{"compound": "ordered Ga0.5Al0.5Sb", "space_group": "R3m, no. 160", "system": "under 3 GPa", "method": "DFT (PBEsol)", "V/N [Å^3/atom]": 27.6}
{"compound": "TiSi2O6", "space_group": "C2", "system": "+2% uniaxial strain along [010]", "method": "r2SCAN meta-GGA", "V/N [Å^3/atom]": 14.6}
{"compound": "PbCaZrRuO6", "space_group": "F-43m", "method": "SevenNet-l3i5 (machine-learned potential)", "V/N [Å^3/atom]": 13.4}
{"compound": "GeSi3", "space_group": "R3m", "system": "-1.5% biaxial strain in the (0001) plane", "method": "Tersoff (force field)", "V/N [Å^3/atom]": 20.2}
{"compound": "iridarsenite (iridium diarsenide)", "method": "DFT-LDA", "V/N [Å^3/atom]": 17.3, "lab value": "volume = 17.34 Å³/atom (diffraction)"}
{"compound": "ordered CoGe0.5Si0.5", "space_group": "P21, no. 4", "system": "under uniaxial strain of +3% in the [100] direction", "method": "DFT (PBE)", "V/N [Å^3/atom]": 11.8}
{"compound": "AuCu2Sn", "space_group": "Fm-3m, no. 225", "method": "r2SCAN meta-GGA", "V/N [Å^3/atom]": 15.7}
{"compound": "O6PbSr2Ti", "space_group": "P4/mmm, no. 123", "method": "DFT (PBE)", "V/N [Å^3/atom]": 14.0}
{"compound": "ordered In0.5Al0.5N", "space_group": "P3m1, no. 156", "method": "DFT-LDA", "V/N [Å^3/atom]": 12.7}
{"compound": "Suzuki phase F8Li6Mg", "system": "(110) in-plane biaxial strain of -1%", "method": "DFT (PBEsol)", "V/N [Å^3/atom]": 8.9}
{"compound": "Si", "space_group": "Pm-3m", "method": "DFT (PBE)", "V/N [Å^3/atom]": 16.2, "lab value": "Si (Fd-3m): volume = 20.02 Å³/atom (diffraction)"}
{"compound": "1T-platinum ditelluride", "method": "PBE+D3(BJ)", "V/N [Å^3/atom]": 23.9, "lab value": "volume = 24.43 Å³/atom (diffraction)"}
{"compound": "ordered CdSe0.5Te0.5", "space_group": "P-4m2, no. 115", "method": "DFT (PBE)", "V/N [Å^3/atom]": 32.6}
{"compound": "ordered PdGe0.5Si0.5", "space_group": "Pmn21, no. 31", "method": "DFT (PBEsol)", "V/N [Å^3/atom]": 15.2}
{"compound": "TiIrSi2", "space_group": "Pmc21", "method": "TPSS", "V/N [Å^3/atom]": 14.0}
{"compound": "CuCrO2 (copper(I) chromite)", "space_group": "C2/m, no. 12", "method": "PET-OMat-S+D3(BJ) (machine-learned potential)", "remark": "doubtful", "V/N [Å^3/atom]": 11.2, "lab value": "CuCrO2 (R-3m): volume = 10.91 Å³/atom (diffraction)"}
{"compound": "ordered W0.75Mo0.25Se2", "space_group": "Pmm2, no. 25", "method": "PET-OMat-S+D3(BJ) (machine-learned potential)", "V/N [Å^3/atom]": 19.9}
{"compound": "ordered Zr0.5Ti0.5O2", "space_group": "Cmmm, no. 65", "system": "under uniaxial strain of +1.5% in the [001] direction", "method": "MACE-MPA-0 (machine-learned potential)", "V/N [Å^3/atom]": 12.0}
{"compound": "Al4AsSb3", "space_group": "Cmmm", "method": "DFT (PBEsol)", "V/N [Å^3/atom]": 20.6}
{"compound": "Ba2FeLaO6", "space_group": "Fm-3m, no. 225", "method": "DFT (PBE)", "V/N [Å^3/atom]": 15.1}
{"compound": "BiNbSe4", "space_group": "P-6m2, no. 187", "method": "DFT-LDA", "V/N [Å^3/atom]": 23.2}
{"compound": "CoNiO6Ti2", "space_group": "R3, no. 146", "system": "under uniaxial strain of +3.6% in the [0001] direction", "method": "PET-OMat-S (machine-learned potential)", "remark": "not the ground state", "V/N [Å^3/atom]": 10.7}
{"compound": "In2N7Sc5", "space_group": "Immm, no. 71", "method": "PET-OMAD-S (machine-learned potential)", "V/N [Å^3/atom]": 11.5}
{"compound": "CaO6SrTi2", "space_group": "P4mm, no. 99", "method": "rigid-ion Morse (force field)", "remark": "doubtful", "V/N [Å^3/atom]": 11.7}